{"formula": "rock-salt HgS", "sg": "Fm-3m", "case": "at 6 GPa", "xc": "PBEsol+D3(BJ)+SOC", "atomic volume [Å³/atom]": 18.5, "experimental value": "HgS (F-43m) at ambient pressure: volume = 25.05 Å³/atom (diffraction)"}
{"formula": "BaCd2P2", "sg": "P-3m1, no. 164", "xc": "PET-OMAD-S (machine-learned potential)", "atomic volume [Å³/atom]": 24.8}
{"formula": "PbTiO2Te", "sg": "I4mm, no. 107", "case": "under an applied pressure of 5 GPa", "xc": "PBE", "atomic volume [Å³/atom]": 17.3}
{"formula": "Cr6Cu2CN", "sg": "Fm-3m", "xc": "r²SCAN", "atomic volume [Å³/atom]": 10.8}